First-principles data

Pd3InSn2 (P-6m2, no. 187) was studied in PET-OMat-S (machine-learned potential), where its atomic volume equals 21.0 Å^3/atom.
Within DFT (r2SCAN), TiNi3SiGe (P-6m2, no. 187) (at a pressure of 4 GPa) is found to have an atomic volume of 12.2 Å^3/atom.
MgCdSeTe (R3m, no. 160) (biaxially strained by +2% in the (10-10) plane) was studied in PET-MAD-S 1.6 (machine-learned potential), where its atomic volume equals 31.4 Å^3/atom.
Ga3B5N6Sb2 (Pm, no. 6) was studied in DFT (r2SCAN) (remark: doubtful: it relaxed to a cell whose proportions differ from the given one's by over 8%), where its atomic volume equals 14.3 Å^3/atom.
Within DFT (PBEsol), Mn2ReAl5 (Amm2, no. 38) is found to have an atomic volume of 13.8 Å^3/atom.
Within PET-OMat-S (machine-learned potential), LaScPtCoZn4 (Amm2, no. 38) is found to have an atomic volume of 18.3 Å^3/atom.
Within MACE-MPA-0 (machine-learned potential), HfZrSi4C6 (Cm) is found to have an atomic volume of 12.0 Å^3/atom.
Within DFT (PBEsol), Y4Li2InGa (R-3m, no. 166) is found to have an atomic volume of 23.8 Å^3/atom.
VPbGe (P3112) was studied in DFT (PBEsol), where its atomic volume equals 18.0 Å^3/atom.
Within vdW-DF-C09, In2GaAlSb4 (Amm2, no. 38) (biaxially strained by +1% in the (001) plane) is found to have an atomic volume of 32.5 Å^3/atom.
Ti2NbCoSi4 (Pmmm) was studied in DFT (r2SCAN), where its atomic volume equals 13.9 Å^3/atom.
Within DFT (PBEsol), Nb3Al2Mo4 (P-3m1) is found to have an atomic volume of 16.0 Å^3/atom.
Ti2CSb (P63/mmc, no. 194) was studied in hybrid DFT (HSE06), where its atomic volume equals 14.6 Å^3/atom.
Within mBEEF, YScAu2Si2 (P3m1, no. 156) (at a pressure of 4 GPa) is found to have an atomic volume of 18.2 Å^3/atom.
Rb2GeBr2I2 (I4/mmm, no. 139) (biaxially strained by +2% in the (001) plane) was studied in hybrid DFT (HSE06), where its atomic volume equals 41.7 Å^3/atom.
Ba2Pd3O5 (Cmmm, no. 65) (at a pressure of 20 GPa) was studied in DFT (PBEsol), where its atomic volume equals 13.2 Å^3/atom.
Zr3Ni4Ge4 (Immm) (-1.2% biaxial strain in the (001) plane) was studied in SevenNet-l3i5 (machine-learned potential), where its atomic volume equals 15.0 Å^3/atom.
Ag8Sn (I4/mmm, no. 139) was studied in PET-OMAD-S (machine-learned potential), where its atomic volume equals 17.3 Å^3/atom.
Within DFT (r2SCAN), Nb9S8 (P1, no. 1) is found to have an atomic volume of 18.2 Å^3/atom.
K2BaSnI6 (R3, no. 146) (at a pressure of 1 GPa) was studied in DFT (r2SCAN), where its atomic volume equals 46.2 Å^3/atom.
Within DFT (PBEsol), PbSn4Se5 (C2/m, no. 12) is found to have an atomic volume of 26.7 Å^3/atom.
Within DFT (PBEsol), KNbO3 (Amm2) (at 7.5 GPa) is found to have an atomic volume of 12.2 Å^3/atom. Experiment gives KNbO3 (Amm2) at ambient pressure a volume of 12.94 Å³/atom (diffraction).
Within hybrid DFT (HSE06), K2In2S3Te (C2, no. 5) is found to have an atomic volume of 32.5 Å^3/atom.
SrPbSCl2 (P2/m, no. 10) was studied in rVV10, where its atomic volume equals 29.5 Å^3/atom.